Simulation summary

PBE0 gives VBrCl in Cm a magnetic moment of 0.00 Bohr magnetons per atom. GFN1-xTB (tight binding) predicts that Si7C6Ge in R3m (at 8 GPa) (remark: doubtful: the k-mesh, or the interpolation on it, may be too coarse) has a density of states within about 0.4 eV of the Fermi energy of 0.063 states/eV per atom. PBE+D3(BJ) gives HfPtTe4 in P2/m an average volume per atom of 27.0 Å^3/atom. DFT-PBEsol predicts that Si2CGe in P3m1 (uniaxial strain ε = -2.4% along [0001]) (remark: without LO-TO splitting) has a top zone-centre optical mode of 736 cm^-1. SevenNet-l3i5+D3(BJ) (machine-learned potential) gives Sn3GeSi2N8 in Pm (+1.5% biaxial strain in the (100) plane) an energy difference ΔE with respect to the unstrained lattice of 3.057 meV atom⁻¹ and an average of the two in-plane principal stresses (tension taken as positive) of 2.343 GPa. rigid-ion Morse (force field) gives K2NiF4-type Ba2SnO4 (+1.5% (110) biaxial strain) an average volume per atom of 16.7 Å^3/atom. Experiment gives unstrained Ba2SnO4 (I4/mmm) a volume of 16.17 Å³/atom (diffraction). DFT-PBEsol gives Fe5ZnO8 in F-43m (uniaxial strain ε = +0.5% along [111]) (remark: not the ground state) a length of lattice vector a of 8.074 Å, a crystallographic density D_x of 5.964 g/cm3, a mean NN distance of 1.914 Å, a shortest center-to-vertex distance in the O coordination polyhedron of 1.902 Å, a largest O–ligand distance in the first coordination shell of 1.941 Å and an average strain perpendicular to the loading direction of -0.209 %. GW (G0W0 from PBE) predicts that HfSnO4 in Cmmm has a calculated E_gap of 3.73 eV. DFT-r2SCAN predicts that Li4NiF7 in F-43m (remark: doubtful: it includes the strain energy of another functional's geometry) has an E_f of -2.65 eV per atom. PET-MAD-S 1.6 (machine-learned potential) predicts that TaNbSi4 in P2 has an average volume per atom of 14.4 Å^3/atom. DFT-PBEsol gives Ge3Si11 in Imm2 (uniaxial strain ε = +3% along [100]) an average volume per atom of 20.9 Å^3/atom. GFN1-xTB (tight binding) gives Co3NiSi8 in Cmmm (+1.6% (001) biaxial strain) an average volume per atom of 14.1 Å^3/atom. DFT-HSE06 predicts that La2SbF2Cl in P4mm has a calculated direct gap E_g,dir of 0.690 eV. CHGNet 0.3.0 (machine-learned potential) gives TaW in Cmmm (-1.2% biaxial strain in the (100) plane) an energy difference ΔE with respect to the unstrained lattice of 2.372 meV atom⁻¹ and an average of the two in-plane principal stresses (tension taken as positive) of -1.920 GPa. DFT-HSE06 gives B4N3P in Amm2 a calculated E_gap of 1.90 eV. DFT-PBE predicts that Sn2NTe in Pmm2 (remark: without LO-TO splitting) has a top zone-centre optical mode of 283 cm^-1.